PbSiCSe (R3m, no. 160), at 2 GPa
functional: GGA-PBE
computed energy gap: 0.63 eV

Ga2TaNbN4 (P3m1), P3m1 order with 10% unlike pairs
functional: DFT-LDA
computed energy gap: 0.00 eV

Li2BiSbS4 (Pmma), at 1.5 GPa
functional: HSE
computed energy gap: 0.00 eV

NaCuCl<sub>2</sub> (R-3m, no. 166)
functional: r2SCAN+rVV10
computed energy gap: 2.06 eV

Pb<sub>2</sub>SSe (Pmn2<sub>1</sub>, no. 31)
functional: LDA (VWN)
computed energy gap: 0.24 eV
measured: PbS0.5Se0.5 (alloy, Fm-3m): band gap 0.33 eV (300 K)

Ta2NbSi6 (C222), +1% biaxial strain in the (001) plane
functional: GGA-PBEsol
computed energy gap: 0.00 eV

ZnTiCTe (R3m, no. 160)
functional: GGA-PBE
computed energy gap: 0.00 eV

BaCd<sub>2</sub>P<sub>2</sub> (P-3m1, no. 164)
functional: GGA-PBEsol
computed energy gap: 0.60 eV
measured: band gap 1.46 eV (powder, photoluminescence)

Li<sub>2</sub>TaVO<sub>6</sub> (R3, no. 146)
functional: GGA-PBEsol
computed energy gap: 2.41 eV

carbon dioxide (CO<sub>2</sub>) (P6<sub>2</sub>22, no. 180)
functional: GGA-PBEsol
computed energy gap: 6.25 eV

MgZr<sub>2</sub>O<sub>5</sub> (Cmcm, no. 63), on the lattice of MgTi2O5
functional: LAK
computed energy gap: 5.35 eV

ScInGa2O6 (P-3m1)
functional: GLLB-SC
computed energy gap: 4.33 eV

Ta2Ga (P63/mmc)
functional: SCAN
computed energy gap: 0.00 eV

SiO2 (P6222), -4.5% uniaxial strain along [1-100]
functional: HSE06@PBE
computed energy gap: 7.38 eV
measured: unstrained SiO2 (phase not stated): band gap 9.0 eV (indirect)

Pd<sub>4</sub>Au<sub>3</sub>Ag<sub>2</sub>In<sub>3</sub> (P-3m1, no. 164), at 3 GPa
functional: DFT-LDA
computed energy gap: 0.00 eV

SnSiO4 (I41md)
functional: GGA-PBEsol
computed energy gap: 2.35 eV

orthorhombic potassium niobate
functional: DFT-LDA
computed energy gap: 2.13 eV

Zr<sub>2</sub>SnPtS<sub>8</sub> (C2/m, no. 12), C2/m order with 33% unlike pairs
functional: GFN1-xTB (tight binding)
computed energy gap: 0.40 eV

CsCuO (Cmcm, no. 63)
functional: HSE
computed energy gap: 2.33 eV

zirconium germanate (ZrGeO<sub>4</sub>) (Cmmm, no. 65)
functional: HSE06@PBE
computed energy gap: 3.23 eV

SnBi<sub>2</sub>Te<sub>4</sub> (I-4m2, no. 119), +1% uniaxial strain along [001], other dimensions held
functional: HSEsol
computed energy gap: 0.00 eV

SnSSe (Cm), +2% uniaxial strain along [010], other dimensions held
functional: r2SCAN+rVV10
computed energy gap: 0.87 eV
measured: SnSSe (alloy, P-3m1): band gap 1.59 eV (nanostructure, diffuse reflectance)

PtBrCl (Cc, no. 9)
functional: rev-vdW-DF2
computed energy gap: 0.67 eV

lanthanum niobate (LaNbO<sub>4</sub>) (P-4m2, no. 115)
functional: PBE0
computed energy gap: 3.52 eV
measured: LaNbO4 (monoclinic fergusonite, C2/c): band gap 4.35 eV (powder, UV-vis diffuse reflectance)